First-principles data

SCAN run on Ca(OH)2 (calcium hydroxide) (space group P-3m1) (remark: without LO-TO splitting) finished: top zone-centre optical mode = 3778 cm⁻¹ [experimental value: highest zone-centre phonon 3620 cm⁻¹ (Raman spectroscopy)]
revTPSS run on InAs (indium arsenide) (remark: without LO-TO splitting) finished: top zone-centre optical mode = 204 cm⁻¹ [experimental value: highest zone-centre phonon 217 cm⁻¹ (at room temperature, by Raman scattering)]
SCAN run on Ta3N5 (space group Cmcm) (remark: without LO-TO splitting) finished: top zone-centre optical mode = 901 cm⁻¹ [experimental value: Ta3N5 (orthorhombic Ta3N5, Cmcm): highest zone-centre phonon 910 cm⁻¹ (film, 300 K, Raman spectroscopy)]
vdW-DF2 run on xenotime YPO4 (space group I41/amd) (remark: without LO-TO splitting) finished: top zone-centre optical mode = 961 cm⁻¹ [experimental value: highest zone-centre phonon 1058 cm⁻¹ (Raman)]
revTPSS run on rock salt ytterbium telluride (remark: without LO-TO splitting) finished: top zone-centre optical mode = 128 cm⁻¹ [experimental value: zone-centre TO phonon 98 cm⁻¹ (IR)]
HSE06+D3 run on anti-ReO3 copper nitride (remark: without LO-TO splitting) finished: top zone-centre optical mode = 709 cm⁻¹ [experimental value: Cu3N (cubic anti-ReO3, Pm-3m): highest zone-centre phonon 629.1 cm⁻¹ (film, FTIR reflectivity and transmissivity)]
MS2 run on perovskite KMgF3 (space group Pm-3m) (remark: without LO-TO splitting) finished: top zone-centre optical mode = 469 cm⁻¹ [experimental value: highest zone-centre phonon 457 cm⁻¹ (at room temperature, by far-infrared reflectivity, on a single crystal)]
rev-vdW-DF2 run on anatase titanium dioxide (space group I41/amd) (remark: without LO-TO splitting) finished: top zone-centre optical mode = 611 cm⁻¹ [experimental value: highest zone-centre phonon 639 cm⁻¹ (anatase, powder, Raman)]